First-principles data

At the PBEsol+D3(BJ) level, the (110) surface of BaMgH4 in Cmcm (3.9 Å film) shows a calculated smallest direct gap of 2.794 eV.

At the optPBE-vdW level, KAuSe in Cmcm shows a calculated smallest direct gap of 2.034 eV.

According to r2SCAN meta-GGA, SrMg2O3 in Immm has a calculated smallest direct gap of 4.093 eV.

At the r2SCAN meta-GGA level, the K2CdCl4 (100) surface in C2/m (film 11.5 angstroms in thickness) shows a calculated smallest direct gap of 4.618 eV.

At the GW (G0W0 from r²SCAN) level, the alpha-cristobalite silica (001) surface in P41212 (film 5.3 angstroms in thickness) shows a calculated smallest direct gap of 7.754 eV. When bulk SiO2 (P42/mnm) is measured, the optical gap is 8.75 eV (single crystal, 290 K, optical absorption threshold).

According to r²SCAN+SOC, HgZn4S2Te3 in Cm has a calculated smallest direct gap of 0.756 eV.

At the r²SCAN+rVV10 level, Al2GeSe in I-42d shows a calculated smallest direct gap of 1.666 eV.

At the HSE06 hybrid DFT level, a (100) surface slab of CdHgS2 (≈10-Å-thick layer, film plane {110} in the underlying cubic frame) shows a calculated smallest direct gap of 1.913 eV.

At the vdW-DF2 level, the MgHgS2 (100) surface in Pna21 (film 3.5 angstroms in thickness) shows a calculated smallest direct gap of 2.360 eV.

According to HSE06 hybrid DFT, the (11-20) surface of Mg2Pb2SnS5 in R3m (5.9 Å film) has a calculated smallest direct gap of 1.385 eV.

According to HISS+SOC, Pb5CdS6 in C2/m has a calculated smallest direct gap of 1.121 eV and a hole mass (harmonic mean over directions) of 0.360 m_e.

At the HISS level, AuBiO2 in P21/m shows a calculated smallest direct gap of 2.808 eV.

According to PBEsol+D3(BJ), a 2D form of SbSeCl in C2/m (1-layer) has a calculated smallest direct gap of 1.356 eV.

At the HSE06 hybrid DFT level, the CdZn2S3 (10-10) surface in P31m (film 17.5 angstroms in thickness) shows a calculated smallest direct gap of 3.016 eV.

At the HSE06 hybrid DFT level, the (110) surface of In2SbBi in I-42d (4.7 Å film) shows a calculated smallest direct gap of 1.750 eV.

At the DFT (PBEsol) level, the ScInZnSe3 (100) surface in P21/m (film 14.6 angstroms in thickness) shows a calculated smallest direct gap of 1.087 eV.